First-principles data

Y2ScInN4 (P4mm); PET-OMAD-S (machine-learned potential) (remark: without LO-TO splitting); ω_max(Γ): 614 cm-1
B2NAs (P-4m2); GGA-PBEsol (remark: without LO-TO splitting); ω_max(Γ): 836 cm-1
RuVN2 (P-6m2); GGA-PBEsol (remark: without LO-TO splitting); ω_max(Γ): 626 cm-1
TiAl (P-3m1); GGA-PBEsol (remark: without LO-TO splitting); ω_max(Γ): 349 cm-1
wurtzite BP, external pressure of 6 GPa; vdW-DF-cx (remark: without LO-TO splitting); ω_max(Γ): 836 cm-1 [experiment: BP (zinc blende, F-43m) at ambient pressure: highest zone-centre phonon = 794 cm⁻¹ (300 K, Raman scattering)]
wurtzite CdS, +0.5% (0001) biaxial strain; GGA-PBEsol (remark: without LO-TO splitting); ω_max(Γ): 294 cm-1 [experiment: CdS (F-43m): highest zone-centre phonon = 246 cm⁻¹ (film, 4.1 nm, 100 K, in situ resonant Raman)]
ordered Mg0.5Hg0.5S (P-4m2); PET-MAD-S 1.6 (machine-learned potential) (remark: without LO-TO splitting); ω_max(Γ): 348 cm-1
Y2C (R-3m); r²SCAN (remark: without LO-TO splitting); ω_max(Γ): 401 cm-1
L10 PtZn, external pressure of 7.5 GPa; optB88-vdW (remark: without LO-TO splitting); ω_max(Γ): 210 cm-1
antifluorite Rb2S (Fm-3m); GGA-PBEsol (remark: without LO-TO splitting); ω_max(Γ): 146 cm-1
half-Heusler ScAuSn; GGA-PBEsol (remark: without LO-TO splitting); ω_max(Γ): 208 cm-1
Zn2SeTe (P-4m2), +2% uniaxial strain along [001]; GGA-PBEsol (remark: without LO-TO splitting); ω_max(Γ): 196 cm-1
Si2CSn (Fmm2); GGA-PBEsol (remark: without LO-TO splitting); ω_max(Γ): 689 cm-1
TaZr2C2N (P3m1); PET-OMAD-S (machine-learned potential) (remark: without LO-TO splitting); ω_max(Γ): 623 cm-1
Mg2SiSe4 (Fd-3m); PET-OMAD-S+D3(BJ) (machine-learned potential) (remark: without LO-TO splitting); ω_max(Γ): 406 cm-1
B20 FeSi, external pressure of 4 GPa; GGA-PBEsol (remark: without LO-TO splitting); ω_max(Γ): 493 cm-1 [experiment: FeSi (cubic B20, P213) at ambient pressure: highest zone-centre phonon = 436 cm⁻¹ (Raman scattering)]